First-principles data

GeHfO6Zn2 (space group R3) by MACE-MPA-0 (machine-learned potential) → shear modulus (Hill average) 85.59 GPa, Young's modulus (Hill average) 218.8 GPa, elastic constant C11 326.5 GPa, elastic constant C12 136.6 GPa, elastic constant C13 97.91 GPa, elastic constant C33 211.8 GPa
rhombohedral Sb (space group R-3m), initially R-3m by PBE+D3(BJ) → shear modulus (Hill average) 30.20 GPa, Young's modulus (Hill average) 74.00 GPa, elastic constant C11 101.8 GPa, elastic constant C12 26.17 GPa, elastic constant C13 28.08 GPa, elastic constant C33 53.22 GPa; vs experiment: shear modulus = 20 GPa (trigonal), Young's modulus = 78 GPa (293 K), C11 = 101 GPa (trigonal, single crystal, 298 K), C12 = 34.5 GPa (single crystal, 295 K), C13 = 26.15 GPa (trigonal, single crystal), C33 = 44.98 GPa (trigonal, single crystal)
C2ScTa (space group Imma) by PET-OMAD-S (machine-learned potential) → shear modulus (Hill average) 172.0 GPa, Young's modulus (Hill average) 414.3 GPa, highest zone-centre vibration of the computed cell 705.5 cm⁻¹, energy relative to the R-3m order 23.37 meV/atom
Cu2InSb (space group Pmma) by MACE-MPA-0 (machine-learned potential) → shear modulus (Hill average) 23.21 GPa, Young's modulus (Hill average) 62.61 GPa
Ga2SSe (space group R3m) by PET-OMAD-S+D3(BJ) (machine-learned potential) → shear modulus (Hill average) 26.68 GPa, Young's modulus (Hill average) 65.64 GPa, elastic constant C11 115.2 GPa, elastic constant C12 27.45 GPa, elastic constant C13 13.07 GPa, elastic constant C33 54.99 GPa
Ga3PBiSb (space group P3m1) by PET-OMAD-S (machine-learned potential) → shear modulus (Hill average) 24.26 GPa, Young's modulus (Hill average) 62.84 GPa, elastic constant C11 85.57 GPa, elastic constant C12 35.13 GPa, elastic constant C13 29.57 GPa, elastic constant C33 101.5 GPa
AlAs2Bi2Ga2In (space group Pm) by DFT-LDA (remark: doubtful) → shear modulus (Hill average) 27.94 GPa, Young's modulus (Hill average) 71.60 GPa, Poisson's ratio (Hill average) 0.282, longitudinal speed of sound in a polycrystal 3.790 km/s, transverse speed of sound in a polycrystal 2.089 km/s, elastic Debye temperature 229.6 K
Ti4CrAlN2 (space group P-6m2) by MACE-MPA-0 (machine-learned potential) → shear modulus (Hill average) 92.30 GPa, Young's modulus (Hill average) 230.7 GPa, elastic constant C11 287.8 GPa, elastic constant C12 112.3 GPa, elastic constant C13 77.22 GPa, elastic constant C33 276.9 GPa
Al2As4BGa (space group P3m1) by SevenNet-0 (machine-learned potential) → shear modulus (Hill average) 29.48 GPa, Young's modulus (Hill average) 77.20 GPa, elastic constant C11 99.63 GPa, elastic constant C12 48.10 GPa, elastic constant C13 42.26 GPa, elastic constant C33 149.3 GPa
Ga2In2Se3Te (space group P3m1) by PET-MAD-S 1.6+D3(BJ) (machine-learned potential) → shear modulus (Hill average) 16.55 GPa, Young's modulus (Hill average) 41.79 GPa, elastic constant C11 74.10 GPa, elastic constant C12 21.91 GPa, elastic constant C13 10.95 GPa, elastic constant C33 41.59 GPa
Co6Ge3MgSi3 (space group P-6m2) by PET-OMat-S (machine-learned potential) → shear modulus (Hill average) 89.06 GPa, Young's modulus (Hill average) 226.5 GPa, elastic constant C11 267.9 GPa, elastic constant C12 97.03 GPa, elastic constant C13 91.85 GPa, elastic constant C33 415.3 GPa
InN by GGA-PBEsol (remark: doubtful) → shear modulus (Hill average) 52.80 GPa, Young's modulus (Hill average) 140.1 GPa, elastic constant C11 212.4 GPa, elastic constant C12 107.8 GPa, elastic constant C13 88.13 GPa, elastic constant C33 222.0 GPa; vs experiment: C12 = 104 GPa (wurtzite, 300 K); InN (P63mc): C11 = 225 GPa (film, grazing-incidence inelastic x-ray scattering), C13 = 108 GPa (film, grazing-incidence inelastic x-ray scattering), C33 = 265 GPa (film, grazing-incidence inelastic x-ray scattering)
GaInSe2 (space group R3m) by PBE+D3 → shear modulus (Hill average) 15.58 GPa, Young's modulus (Hill average) 39.48 GPa, elastic constant C11 72.89 GPa, elastic constant C12 21.40 GPa, elastic constant C13 12.08 GPa
HfSe2 (space group P6_3/mmc) by PBE+D3(BJ) → shear modulus (Hill average) 18.73 GPa, Young's modulus (Hill average) 48.62 GPa, energy relative to the octahedral (1T) structure 177.3 meV/atom, Poisson's ratio (Hill average) 0.298
N5Nb4Ta (space group I4/mmm) by MACE-MPA-0 (machine-learned potential) → shear modulus (Hill average) 79.27 GPa, Young's modulus (Hill average) 219.0 GPa, elastic constant C11 421.2 GPa, elastic constant C12 338.0 GPa, elastic constant C13 200.0 GPa, elastic constant C33 461.7 GPa
BaSrHfTiO6 (space group Pmmm) by SevenNet-0 (machine-learned potential) → shear modulus (Hill average) 95.36 GPa, Young's modulus (Hill average) 239.8 GPa
Ge6Ta3V7 (space group P-62m) by SevenNet-0 (machine-learned potential) → shear modulus (Hill average) 55.27 GPa, Young's modulus (Hill average) 150.2 GPa, elastic constant C11 277.4 GPa, elastic constant C12 149.9 GPa, elastic constant C13 126.4 GPa, elastic constant C33 244.3 GPa
LaSc2S4I (space group P4/mmm), on the lattice of LaSc2S4Br by PET-MAD-S 1.6 (machine-learned potential) → shear modulus (Hill average) 8.75 GPa, Young's modulus (Hill average) 25.01 GPa, elastic constant C11 92.12 GPa, elastic constant C12 61.77 GPa, elastic constant C13 37.02 GPa, elastic constant C33 77.75 GPa
AlAs5Ga4 (space group I-4m2) by GFN1-xTB (tight binding) → shear modulus (Hill average) 28.81 GPa, Young's modulus (Hill average) 73.59 GPa, Poisson's ratio (Hill average) 0.277, Vickers hardness (empirical estimate) 4.350 GPa, longitudinal speed of sound in a polycrystal 4.415 km/s, transverse speed of sound in a polycrystal 2.451 km/s
Sb2RuFeO6 (space group R3) by PET-OMat-S (machine-learned potential) → shear modulus (Hill average) 14.97 GPa, Young's modulus (Hill average) 40.78 GPa, elastic constant C11 118.2 GPa, elastic constant C12 71.67 GPa, elastic constant C13 11.23 GPa, elastic constant C33 65.28 GPa
Ga4AlBAs6 (space group Cm) by MACE-MPA-0 (machine-learned potential) → shear modulus (Hill average) 33.23 GPa, Young's modulus (Hill average) 85.95 GPa
InGaAlN3 (space group Cc) by MACE-MPA-0 (machine-learned potential) → shear modulus (Hill average) 86.24 GPa, Young's modulus (Hill average) 219.8 GPa, highest zone-centre vibration of the computed cell 682.5 cm⁻¹, energy relative to the Cm order with 71% unlike pairs 0.388 meV/atom, Poisson's ratio (Hill average) 0.274, Vickers hardness (empirical estimate) 13.02 GPa
In3PAs2 (space group I-4m2) by PET-OMAD-S (machine-learned potential) → shear modulus (Hill average) 26.80 GPa, Young's modulus (Hill average) 69.34 GPa, elastic constant C11 99.05 GPa, elastic constant C12 24.30 GPa, elastic constant C13 44.49 GPa, elastic constant C33 78.86 GPa
BeTe (space group F-43m) by GGA-PBE → shear modulus (Hill average) 40.72 GPa, Young's modulus (Hill average) 98.64 GPa, elastic constant C11 97.43 GPa, elastic constant C12 36.64 GPa, elastic constant C44 49.53 GPa; vs experiment: BeTe (F-43m): C11 = 89 GPa (film, Raman frequencies of folded acoustic phonons)
Cr3Ga2W3 (space group Pmm2) by PET-OMat-S (machine-learned potential) → shear modulus (Hill average) 103.9 GPa, Young's modulus (Hill average) 266.3 GPa
NbRu2Ta (space group P4/mmm) by PET-OMat-S (machine-learned potential) → shear modulus (Hill average) 74.95 GPa, Young's modulus (Hill average) 202.4 GPa, elastic constant C11 355.3 GPa, elastic constant C12 148.7 GPa, elastic constant C13 177.3 GPa, elastic constant C33 310.7 GPa
Mo2N3Ti (space group P-6m2) by PET-OMat-S (machine-learned potential) → shear modulus (Hill average) 185.0 GPa, Young's modulus (Hill average) 462.8 GPa, energy relative to the P-3m1 order 2.803 meV/atom
Pb2SSe (space group R-3m) by SevenNet-0 (machine-learned potential) → shear modulus (Hill average) 21.04 GPa, Young's modulus (Hill average) 54.72 GPa, elastic constant C11 72.49 GPa, elastic constant C12 27.18 GPa, elastic constant C13 37.39 GPa, elastic constant C33 61.78 GPa
GeN8Si4Ti (space group F-43m) by PET-MAD-S 1.6+D3(BJ) (machine-learned potential) → shear modulus (Hill average) 179.4 GPa, Young's modulus (Hill average) 439.9 GPa, elastic constant C11 433.4 GPa, elastic constant C12 185.3 GPa, elastic constant C44 229.6 GPa, Poisson's ratio (Hill average) 0.226
Al4PSb3 (space group P-43m) by PET-OMAD-S (machine-learned potential) → shear modulus (Hill average) 29.54 GPa, Young's modulus (Hill average) 75.64 GPa, elastic constant C11 84.39 GPa, elastic constant C12 43.89 GPa, elastic constant C44 38.04 GPa, Poisson's ratio (Hill average) 0.280
Br4CuNaRb (space group I-4m2) by PET-OMat-S (machine-learned potential) → shear modulus (Hill average) 5.11 GPa, Young's modulus (Hill average) 13.27 GPa, elastic constant C11 26.69 GPa, elastic constant C12 21.06 GPa, elastic constant C13 4.21 GPa, elastic constant C33 9.58 GPa
AlAsB2P2 (space group P3m1) by GGA-PBE → shear modulus (Hill average) 85.35 GPa, Young's modulus (Hill average) 204.0 GPa, elastic constant C11 226.0 GPa, elastic constant C12 44.85 GPa, elastic constant C13 45.12 GPa